Calculated properties

r2SCAN predicts that Au1 Ir2 La3 Mg3 [P6̄2m, No. 189] has a zz component of the Au electric-field-gradient tensor in its principal axis system of 12.4 ×10²¹ V/m², a gold electric field gradient (EFG) asymmetry parameter of 0.00, an unsigned quadrupole coupling constant (QCC) of Au of 164 MHz and a highest ν_NQR(Au) of 82.0 MHz.
HSE06 + spin-orbit coupling gives n-type conduction in Al1 B6 O18 Sc1 Sr6 [R3̄, No. 148] (remark: The electrons are so heavy that they may hop rather than move in bands, which the calculation assumes) a thermoelectric power (TEP) at 900 K with doping of 1e+18 per cubic centimetre of -848 μV/K, a thermoelectric power (TEP) at 900 K with doping of 1e+19 per cubic centimetre of -650 μV/K, a thermoelectric power (TEP) at 900 K with doping of 1e+20 per cubic centimetre of -451 μV/K and a thermoelectric power (TEP) at 900 K with doping of 1e+21 per cubic centimetre of -253 μV/K.
r2SCAN predicts that Hg1 Na1 O4 P1 [Cmcm, No. 63] (at 300 K) has an intragrain lattice thermal conductivity along a for a grain size of 100 nm of 1.6 W/mK and a grain-interior phonon thermal conductivity parallel to c at 100 nm grain size of 6.5 W/mK.
r2SCAN gives Ir-193 Mossbauer data on Ir2 Th1 Zn2 [P4/mmm, No. 123] an Ir Mössbauer ΔEQ of -4.25 mm/s, a zz component of the Ir electric-field-gradient tensor in its principal axis system of -27.6 ×10²¹ V/m² and an iridium electric field gradient (EFG) asymmetry parameter of 0.00.
r²SCAN+rVV10 gives AgAlTeSe [I212121] a root-mean-square displacement of Ag along one axis at 0 K of 0.056 angstrom, a root-mean-square displacement of Al along one axis at 0 K of 0.054 angstrom, a root-mean-square displacement of Te along one axis at 0 K of 0.042 angstrom and a root-mean-square displacement of Se along one axis at 0 K of 0.047 angstrom.
r2SCAN gives Co1 Mg1 Y1 [P6̄2m, No. 189] a Weiss temperature of 68 K.
r²SCAN with HSE06 band edges gives an oxygen dopant on a fluorine site in cesium tetrafluoroantimonate(III) [Pbam, No. 55] (site 4h at 0.16 0.1 0.5, in the growth that favours it most) a defect formation energy of the 0 charge state for EF at the valence band edge of 1.30 eV.
r²SCAN+rVV10 gives As1 Sb1 Sn1 Zn1 [R3m, No. 160] a root-mean-square displacement of arsenic along the c axis at 298 K of 0.115 angstrom and a square root of the mean-square displacement (MSD) of As along an axis normal to c at 298 K of 0.108 angstrom.
HSE06 predicts that a hydrogen interstitial in half-Heusler ScPtSb [F4̄3m, No. 216] has a (1+/1−) charge transition level above the VBM of 0.19 eV and a (1+/1−) charge transition level below the CBM of 0.75 eV.
r²SCAN+rVV10 gives Bi3 Br1 La5 [P6₃/mcm, No. 193] a zz component of the Bi electric-field-gradient tensor in its principal axis system of 11.6 ×10²¹ V/m², a bismuth electric field gradient (EFG) asymmetry parameter of 0.14, an unsigned quadrupole coupling constant (QCC) of Bi of 118 MHz, a highest ν_NQR(Bi) of 19.7 MHz, a zz component of the Br electric-field-gradient tensor in its principal axis system of -5.37 ×10²¹ V/m² and a bromine electric field gradient (EFG) asymmetry parameter of 0.00.
r²SCAN + spin-orbit coupling gives Al2 O6 W1 [P4₂/mnm, No. 136] an intrinsic σ/τ along the a axis at 900 K of 1.8e-05 ×10¹⁸ per Ω m s and a conductivity-to-relaxation-time ratio (undoped, c direction, 900 K) of 3.3e-05 ×10¹⁸ per Ω m s.
r²SCAN + spin-orbit coupling predicts that Co1 Nb1 P1 [Pnma, No. 62] has an orbital moment μL of Co for spins parallel to the a axis of 0.025 Bohr magnetons.
r²SCAN + spin-orbit coupling predicts that Ag1 Al1 Cr4 S8 [F4̄3m, No. 216] has a m_orb(Cr) for M ∥ c of -0.017 Bohr magnetons and an orbital moment μL of Cr for spins parallel to the a axis of -0.016 Bohr magnetons.
r²SCAN+U shifted to the HSE06 gap predicts that B1 Ca1 O5 W1 [C2/c, No. 15] has a 589 nm absorption coefficient due to k-conserving transitions of 21 per μm.
r²SCAN with hybrid band edges predicts that the amorphous Sc₀.₇Ge₀.₃O₁.₆₅/GaN interface (remark: a learned potential made the glass; this method failed a lab check: barrier for electrons) has a conduction band offset Ec(Sc₀.₇Ge₀.₃O₁.₆₅) − Ec(GaN) of 1.485 eV.
r²SCAN + spin-orbit coupling gives Rb2TcCl6 [Fm-3m] a MCA constant of 0.010 MJ/m³ and a magnetic anisotropy energy (MAE) of 0.015 meV per magnetic atom.
r²SCAN+U on a learned potential's paths predicts that interstitial magnesium diffusion in Mg1 O4 V2 [I4₁/a, No. 88] (ion charge: 2, path: the easiest) has a migration barrier of 0.31 eV.
r2SCAN predicts that Ca3 In1 Ir1 [Fmmm, No. 69] has a zz component of the Ir electric-field-gradient tensor in its principal axis system of -26.2 ×10²¹ V/m², an iridium electric field gradient (EFG) asymmetry parameter of 0.64, an unsigned quadrupole coupling constant (QCC) of Ir of 517 MHz and a highest ν_NQR(Ir) of 276 MHz.
r2SCAN predicts that a neutral Y vacancy in Y3Mg3PdGa2 [P-62m] (Y-rich) has a formation energy without structural relaxation of 3.71 eV.
r²SCAN+rVV10 with HSE06 band edges gives a gadolinium dopant on a strontium site in Al1 Ge1 P1 Sr2 [P2₁/m, No. 11] (site 2e at 0.23 0.25 0.96, in the growth that favours it most) (remark: further charges may be stable) a defect formation energy E^f for a mid-gap Fermi level of 0.57 eV.
r2SCAN gives Au3 Ga4 Ir1 Y2 [P4̄m2, No. 115] a zz component of the Ir electric-field-gradient tensor in its principal axis system of -11.8 ×10²¹ V/m², an iridium electric field gradient (EFG) asymmetry parameter of 0.00, an unsigned quadrupole coupling constant (QCC) of Ir of 232 MHz and a highest ν_NQR(Ir) of 116 MHz.
r2SCAN predicts that Er2Co7B3 [P6/mmm] has a Fermi-level spin polarization in percent (4f moments excluded) of -42.
r²SCAN + spin-orbit coupling predicts that iron oxyfluoride [P2₁/c, No. 14] has a m_orb(Fe) for M ∥ [1 0 0.86] of 0.016 Bohr magnetons, a m_orb(O) for M ∥ [1 0 0.86] of -0.002 Bohr magnetons, an orbital magnetic moment of iron with spins along the b axis of 0.016 Bohr magnetons and an orbital magnetic moment of oxygen with spins along the b axis of 0.002 Bohr magnetons.
r²SCAN+rVV10 gives Br6 Cs2 Hg1 Se1 [I4/mmm, No. 139] a zz component of the Hg electric-field-gradient tensor in its principal axis system of -45.9 ×10²¹ V/m² and a mercury electric field gradient (EFG) asymmetry parameter of 0.00.
r²SCAN+rVV10 predicts that Ca1 Sn5 Te6 [C2/m, No. 12] (at 300 K) has a κL,a of 1.0 W/mK, a lattice thermal conductivity along the b axis of 1.0 W/mK and a lattice thermal conductivity along the c axis of 1.1 W/mK.
r2SCAN gives Au2 Mg1 Pd8 [C2/m, No. 12] an unsigned quadrupole coupling constant (QCC) of Au of 10.7 MHz and a highest ν_NQR(Au) of 5.81 MHz.
r²SCAN+rVV10 gives cubic Y₃Al₅O₁₂ (110) with a rhombohedral double perovskite Ba₂BiSbO₆ (112̄0) overlayer a work of separation of 1.46 J/m2 and an interfacial dipole energy of -0.45 eV.
r²SCAN+rVV10 gives the 197Au Mössbauer spectrum of BaLaAu2Sb2 [P63/mmc] an Au Mössbauer ΔEQ of 1.81 mm/s, a zz component of the Au electric-field-gradient tensor in its principal axis system of 17.1 ×10²¹ V/m² and a gold electric field gradient (EFG) asymmetry parameter of 0.00.
r²SCAN+rVV10 predicts that Au-197 Mossbauer data on Au1 Te3 Tl1 Zr1 [P2₁/m, No. 11] has an Au Mössbauer ΔEQ of 0.45 mm/s, a zz component of the Au electric-field-gradient tensor in its principal axis system of 3.98 ×10²¹ V/m² and a gold electric field gradient (EFG) asymmetry parameter of 0.59.
r²SCAN0 predicts that D022 vanadium trialuminide [I4/mmm, No. 139] has a formation energy per atom of -0.4 eV per atom. In experiments on VAl3 (I4/mmm), the formation enthalpy is -111 kJ/mol (at 298 K, by calorimetry).
r²SCAN shifted to the HSE06 gap predicts that Cr2 Na2 Pu1 S6 [C2/m, No. 12] has a lowest photon energy with direct absorption coefficient α_dir ≥ 10 μm⁻¹ of 3.29 eV.
r²SCAN + spin-orbit coupling gives n-type conduction in Cs4 H10 Mg3 [Cmce, No. 64] a thermoelectric power (TEP) at 300 K with doping of 1e+21 per cubic centimetre of -44 μV/K.